Calculated properties

compound  symmetry  case  method  remark  result  experiment
Ba3Bi2O6  I4/mmm  in the unit cell of Ba3In2O6  GGA-PBEsol  -  avg. NN distance rNN 2.260 Å; average distance from the Bi site to its 5 nearest neighbors 2.182 Å  -
PtPdTe2Se2  P3m1  -  PET-MAD-S 1.6 (machine-learned potential)  without LO-TO splitting  maximum zone-center phonon frequency (no LO-TO splitting) 207 cm⁻¹  -
NiAl2  C2/m  -2.25% (001) biaxial strain  GGA-PBEsol  -  unit-cell parameter a 12.52 Å; b-axis lattice constant 2.773 Å; lattice parameter c 4.523 Å; calculated density 4.842 g cm⁻³; avg. NN distance rNN 2.444 Å; minimum first-shell coordination distance d_min of Ni 2.435 Å  -
ordered Sn0.5Si0.5O2  I-4  in the unit cell of GeSiO4  GGA-PBEsol  -  calculated lowest direct band-gap energy E_dir 3.694 eV  -
GaAlNP  P3m1  -2% (0001) biaxial strain  LDA  without LO-TO splitting  maximum zone-center phonon frequency (no LO-TO splitting) 695 cm⁻¹  -
NbPbC2  P-3m1  -  PET-OMAD-S (machine-learned potential)  -  lowest zone-centre optic mode frequency (negative when imaginary) 21.95 cm⁻¹  -
Ga7P6As  Cm  -  GGA-PBEsol  -  average distance from the Ga site to its 4 nearest neighbors 2.369 Å  -
MgO  Fm-3m  +1.6% biaxial strain in the (111) plane  GGA-PBE  -  unit-cell parameter a 4.285 Å; calculated density 3.404 g cm⁻³; avg. NN distance rNN 2.142 Å; minimum first-shell coordination distance d_min of Mg 2.142 Å; maximum distance from Mg to its first-shell neighbors 2.142 Å; strain perpendicular to the (111) plane -0.531 %  unstrained MgO (Fm-3m): a = 4.21 Å (powder, X-ray diffraction); unstrained MgO (periclase, Fm-3m): density = 3.58 g/cm³ (298 K)
α-cristobalite silicon(IV) oxide  -  at 2.5 gigapascals  GGA-PBEsol  doubtful  hole effective mass mh* harmonically averaged over directions 2.015 m_e  -
Hf2SiO  R-3m  -  TPSS  -  avg. Fermi velocity vF 3.757 10⁵ m/s  -
TiCSi2O8  C2  -  GGA-PBE  -  calculated density 2.630 g cm⁻³; avg. NN distance rNN 1.548 Å; unit-cell parameter a 6.733 Å; b-axis lattice constant 6.683 Å; lattice parameter c 6.849 Å; angle between the a and c axes of the conventional cell 90.36 °  -
NaHP2O6  R32  -  PBE+D3(BJ)  doubtful: it includes the strain energy of another functional's geometry  formation enthalpy -1.2 eV atom⁻¹  -
Cu2CdZrSe4  I-42m  -  r²SCAN  -  hole effective mass mh* harmonically averaged over directions 1.233 m_e; Voigt–Reuss–Hill shear modulus 13.85 GPa; isotropic Young's modulus in the Voigt–Reuss–Hill (VRH) scheme 38.68 GPa; elastic stiffness constant C11 74.21 GPa; elastic stiffness constant C12 58.02 GPa  -
MgCdZn2O4  Pm  ε_biax = +3% in the (100) plane, all other strains zero  GGA-PBE  -  strain energy per atom 16.39 meV per atom; mean in-plane stress σ∥ (positive = tensile) 6.403 GPa  -
NaGaSeTe  P6_3mc  in the unit cell of InGaSeTe  PBE+D3  -  D(E) averaged from about 0.2 eV below to about 0.2 eV above EF 0.967 states/eV per atom  -
soda niter (NaNO3)  -  -  LDA  -  average volume per atom 11 Å^3/atom  volume = 12.28 Å³/atom (diffraction)
Hg4SSeTe2  P3m1  -  r²SCAN  doubtful  formation enthalpy -0.2 eV atom⁻¹  -
Ge2COS  Cc  -  GGA-PBE  -  unit-cell parameter a 9.763 Å; b-axis lattice constant 6.495 Å; lattice parameter c 5.743 Å; calculated density 3.748 g cm⁻³; avg. NN distance rNN 1.920 Å; angle between the a and c axes of the conventional cell 92.20 °  -
LiPtGa2  Fm-3m  -  GGA-PBE  -  D(E) averaged from about 0.2 eV below to about 0.2 eV above EF 0.230 states/eV per atom; avg. Fermi velocity vF 10.70 10⁵ m/s  -
MgCu2N2  P-3m1  -  GGA-PBE  -  elastic stiffness constant C33 135.0 GPa; elastic stiffness constant C44 56.79 GPa; Poisson's ratio (Voigt–Reuss–Hill average) 0.315; polycrystalline P-wave velocity 5.781 km s⁻¹; polycrystalline transverse sound velocity 3.005 km s⁻¹; Debye temperature ΘD from the average sound velocity 455.0 K  -
cubic PbHfO3  Pm-3m  -  GGA-PBE  doubtful  lowest zone-centre optic mode frequency (negative when imaginary) -106.9 cm⁻¹  -
B2 NiAl  Pm-3m  at 8 GPa  GGA-PBEsol  -  D(E) averaged from about 0.2 eV below to about 0.2 eV above EF 0.391 states/eV per atom; avg. Fermi velocity vF 7.640 10⁵ m/s; orientationally averaged unscreened plasma frequency 7.433 eV; orientationally averaged ρλ figure of merit 7.073 10⁻¹⁶ Ω m²  -
HfZrGe2O8  Cm  -  GGA-PBEsol  -  calculated band gap Eg 3.8 eV  -
GaAs  I4mm  at 1.5 GPa  LDA  -  N(EF) 0.402 states/eV per atom; avg. Fermi velocity vF 8.745 10⁵ m/s  -